Computed values

[PBE] HgPdRbCsI6 [P42/mmc]: electron effective mass = 0.50 m_e
[PBE] B2 ruthenium monoaluminide [Pm-3m], at 7.5 GPa: theoretical band gap = 0.00 eV [experiment: RuAl (Pm-3m) at ambient pressure: band gap 0 eV (metallic, no gap)]
[PBE] Ru-Co-Cu compound Ru3Co2Cu [Pm]: volume = 12.6 Å³/atom
[PBEsol] tetragonal PbTiO3 [P4mm], +0.8% uniaxial strain along [110]: mean transverse strain = -0.536 %
[PBE] cobalt cadmium nitride (Co3CdN) [Pm-3m], spins ferromagnetic: magnetic moment = 0.62 μB/atom
[PET-OMat-S (machine-learned potential)] cobalt hafnium silicide (Co2HfSi2) [I4/mmm], -2.4% biaxial strain in the (001) plane: energy relative to the unstrained cell = 16.33 meV/atom, mean in-plane stress, positive in tension = -8.348 GPa
[PBE0@PBE] Ge3C5 [Cm] (remark: doubtful: the step to a band edge, which was taken from another method's bands, may not hold here): theoretical smallest direct gap = 1.581 eV
[EAM (force field)] Co-Ag-Cu compound Co2AgCu2 [R-3m] (remark: without LO-TO splitting): highest zone-center phonon = 289 cm-1
[PBE] hafnium(III) nitride (HfN) [P63/mmc], -3% biaxial strain in the (0001) plane (remark: doubtful: the k-mesh, or the interpolation on it, may be too coarse): density of states within about 0.2 eV of the Fermi level = 0.278 states/eV per atom, mean Fermi velocity = 5.497 10⁵ m/s
[PBE] titanium niobium nitride (Ti4NbN5) [I4/m], -3% biaxial strain in the (001) plane: theoretical band gap = 0.00 eV
[PBE] Co-Pd compound CoPd [R-3m]: volume = 13.4 Å³/atom
[vdW-DF-C09] Pb2Pd [I4/mmm]: bulk modulus = 62 GPa